Simulation summary

Compound; Space group; System; measured; Theory; Remark; Computed band gap [eV]
Ga2BAl3N6; #157; +2% biaxial strain in the (0001) plane; -; DFT (PBE); -; 3.02
Cs2AuInCl6; Pmn21; at 4 GPa; -; HSE06@PBE; -; 2.18
WMoSSe3; #156; -; -; HSE06@PBE; -; 0.93
In3AlAs4; Pm; -; -; HSE06@PBE; -; 0.81
SnBiSbSe4; #160; -; -; optB86b-vdW; doubtful: the gap is so narrow that the bands may be crossed or inverted; 0.11
SnGeO4; #113; -; -; AM05; -; 0.34
CsCdCl3; R3m; on the lattice of CsGeCl3; unstrained CsCdCl3 (P63/mmc): optical gap = 4.75 eV (optical absorption); HSE06@PBE; -; 3.05
tin tungsten oxide SnWO5; #6; -; -; GW (G₀W₀@PBE); -; 1.61
nickel monoboride (NiB); #194; +2% biaxial strain in the (0001) plane; unstrained NiB (Cmcm): band gap = 0 eV (metallic, no gap); DFT (PBEsol); -; 0.00
hafnium diselenide (HfSe2); -; 2D sheet, +1% biaxial strain in its plane; -; DFT (PBEsol); -; 0.80
SnSi5C6; #5; at 20 GPa; -; GW (G₀W₀@PBE); -; 2.19
α-germanium nitride; -; -2% biaxial strain in the (10-10) plane; -; r2SCAN meta-GGA; -; 2.82